Computed values

compound & space group & theory & mean atomic volume at T = 300 K (r²SCAN, lattice vibrations included) [Å³ per atom] & expt. \\
\hline
Ag3Sn & P63/mmc & r2SCAN, at 300 K with vibrations & 19.27 & Ag3Sn (Pmmn): volume 18.49 Å³/atom (diffraction) \\
orthorhombic MoP₃ & Pnma, No. 62 & r2SCAN, at 300 K with vibrations & 16.28 & - \\
rhombohedral Pb₂CdPd₅Mg₂ & R3m, No. 160 & r2SCAN, at 300 K with vibrations & 17.95 & - \\
tetragonal Pd₂HoSi₂ & I4/mmm, No. 139 & r2SCAN, at 300 K with vibrations & 16.99 & volume 17.34 Å³/atom (diffraction) \\
cubic InNi₄Tm & F4̄3m, No. 216 & r2SCAN, at 300 K with vibrations & 14.05 & volume 14.25 Å³/atom (diffraction) \\
Sr2BeSi2O7 & P-421m & r2SCAN, at 300 K with vibrations & 12.66 & - \\
Sc3AlN & Pm-3m & r2SCAN, at 300 K with vibrations & 17.25 & - \\
tetragonal W₂KO₆ & P4/mmm, No. 123 & r2SCAN, at 300 K with vibrations & 12.88 & - \\
Sr2TiNbO6 & I4/m & r2SCAN, at 300 K with vibrations & 12.67 & - \\
orthorhombic NiTb₂BaO₅ & Immm, No. 71 & r2SCAN, at 300 K with vibrations & 13.92 & volume 13.90 Å³/atom (diffraction) \\
orthorhombic Al₉Au & Cmcm, No. 63 & r2SCAN, at 300 K with vibrations & 16.99 & - \\
Rb4Au2O & I4/mmm & r2SCAN, at 300 K with vibrations & 38.18 & - \\
antifluorite Na₂S & - & r2SCAN, at 300 K with vibrations & 23.59 & volume 23.39 Å³/atom (diffraction) \\
zinc-blende BeS & F-43m & r2SCAN, at 300 K with vibrations & 14.61 & - \\
rhombohedral LaNaS₂ & R3̄m, No. 166 & r2SCAN, at 300 K with vibrations & 26.05 & - \\
Li2B4O7 & I41cd & r2SCAN, at 300 K with vibrations & 9.04 & volume 8.85 Å³/atom (diffraction) \\
orthorhombic Al₉Os₃Pa₂ & Cmcm, No. 63 & r2SCAN, at 300 K with vibrations & 16.76 & - \\
LBO (LiB₃O₅) & Pna2₁, No. 33 & r2SCAN, at 300 K with vibrations & 9.02 & volume 8.91 Å³/atom (273 K, diffraction) \\
cubic InPd₂Ho & Fm3̄m, No. 225 & r2SCAN, at 300 K with vibrations & 19.20 & - \\
RbLaO2 & R-3m & r2SCAN, at 300 K with vibrations & 20.06 & volume 19.82 Å³/atom (diffraction) \\
olivine-type LuNaSiO₄ & - & r2SCAN, at 300 K with vibrations & 12.77 & - \\
rhombohedral Zr₃B₄C & R3̄m, No. 166 & r2SCAN, at 300 K with vibrations & 11.10 & - \\